Q: What does PBEsol give for Ni2HfTiO6 (space group R3, no. 146) (+0.8% equibiaxial strain in (0001))?
A: The magnetization M is 0.4 μB per atom.

Q: What does LDA give for an atomically thin sheet of Ge4P2BrCl (+1.5% in-plane uniaxial strain perpendicular to the shortest lattice vector) (remark: doubtful)?
A: The electron affinity (EA) is 4.5 eV.

Q: What does PBEsol give for HfZrO4 (space group Pc, no. 7)?
A: The E_f is -3.6 eV/atom.

Task: estimate the PBE result for Mn4Al13P4 (space group F-43m, no. 216).
Answer: magnetization M 0.2 μB per atom

Task: estimate the PBEsol result for LaAlO3 (space group I4/mcm, no. 140) (applied [110]–[001] shear of +4.5%).
Answer: average electron effective mass 0.67 m₀

Q: What does revPBE give for cubic CsO4Cl (space group F-43m, no. 216) (+3.6% equibiaxial strain in (111))?
A: The mean atomic volume is 24 Å^3/atom.
Experimentally, unstrained CsO4Cl (F-43m) has a volume of 21.01 Å³/atom (diffraction).

Q: What does PBE+D3(BJ) give for HfZrSn2S8 (space group P3m1, no. 156) (-0.8% equibiaxial strain in (0001))?
A: The unit-cell parameter a is 3.614 angstrom, the lattice parameter c is 23.40 angstrom, the density is 4.791 g/cm^3, the mean nearest-neighbour (NN) spacing is 2.556 angstrom, the shortest Hf–neighbor distance in the first coordination shell is 2.539 angstrom and the maximum distance from Hf to its first-shell neighbors is 2.540 angstrom.

Q: What does PET-OMat-S+D3(BJ) (machine-learned potential) give for Li2ZrWO6 (space group R3, no. 146)?
A: The bulk modulus B is 123 GPa.

Task: estimate the PBEsol result for NbS2 (space group P4_2/mnm, no. 136).
Answer: mean atomic volume 20 Å^3/atom

Task: estimate the LDA result for CuAg2Sn (space group Fm-3m, no. 225).
Answer: calculated bandgap energy 0.0 eV

Q: What does HSEsol give for GaBO3 (space group R-3c, no. 167) (constrained to the InBO3 lattice)?
A: The calculated bandgap energy is 3.2 eV.

Task: estimate the revPBE result for TaWSSe3 (space group P3m1, no. 156) ((0001) plane strained biaxially by +1.5%, remaining dimensions unchanged).
Answer: density of states N(E) averaged over approximately E_F ± 0.2 eV 0.443 states/eV per atom